DFT results

Formula & Space group & Case & Theory & Remark & Calculated band-gap energy [eV] & lab value \\
\hline
orthorhombic Zn3CdSe3Te & #44 & - & B3PW91 & - & 1.76 & - \\
orthorhombic InTa7 & #65 & at 3 GPa & HSE & - & 0.00 & - \\
Mg6Te5Se & C2/m & -3.6% uniaxial strain along [010] & TPSSh & - & 1.02 & - \\
Ni5Pt3 & I-4m2 & - & GGA-PBEsol & - & 0.00 & - \\
orthorhombic Au5Cr3 & #65 & at 6 GPa & HSE & not the ground state & 0.00 & - \\
orthorhombic Nb6HfC2N5 & #44 & at 16 GPa & GGA-PBEsol & - & 0.00 & - \\
triclinic Co5RuMoW & #1 & - & HISS & - & 0.00 & - \\
delta-potassium hexafluoroaluminate & - & -1% biaxial strain in the (001) plane & GW (G0W0@r2SCAN) & - & 10.66 & - \\
monoclinic SnY2Te4 & #8 & at 1 GPa & GGA-PBEsol & - & 0.36 & - \\
monoclinic GaCr & #4 & on the lattice of CrSn & GGA-PBEsol & - & 0.00 & - \\
monoclinic SnSbSe2 & #11 & -1.5% biaxial strain in the (001) plane, other dimensions held & HSE & - & 0.00 & - \\
Sc6AsP4Bi & C2/m & - & HSE & - & 0.00 & - \\
C9H4IN3S2 & P21/c & - & HSE06+D3 & - & 2.33 & - \\
cubic Ru3Ge & #225 & on the lattice of Fe3Ge & LDA+SOC & - & 0.00 & - \\
orthorhombic In2La2ZnMg & #63 & - & GGA-PBEsol & doubtful: it relaxed to a cell whose proportions differ from the given one's by over 8% & 0.00 & - \\
tetragonal Al3Ni2Ru & #123 & - & HSE12s & - & 0.00 & - \\
cubic Ir2GaHf & #225 & - & HSE & - & 0.00 & - \\
orthorhombic Mn3B4 & #71 & at 4 GPa & PBEsol+DMFT & - & 0.00 & Mn3B4 (Immm) at ambient pressure: band gap 0 eV (metallic, no gap) \\
rhombohedral Rh3Li2NaS6 & #148 & +1.6% uniaxial strain along [0001] & vdW-DF-cx & - & 0.93 & - \\
monoclinic niobium ditelluride & #12 & -1% biaxial strain in the (100) plane & HLE17 & - & 0.00 & unstrained NbTe2 (C2/m): band gap 0 eV (a metal, no gap) \\
rhombohedral VZrHfS6 & #146 & - & PBEsol+DMFT & - & 0.00 & - \\
tetragonal TlRb2Cl5 & #107 & on the lattice of Cs2TlCl5 & HSE & - & 3.61 & - \\
orthorhombic ordered CdS0.75Se0.25 & #26 & - & MS1 & - & 1.46 & - \\
orthorhombic CuY2Ge6 & #38 & -1% uniaxial strain along [010] & GGA-PBEsol & - & 0.00 & - \\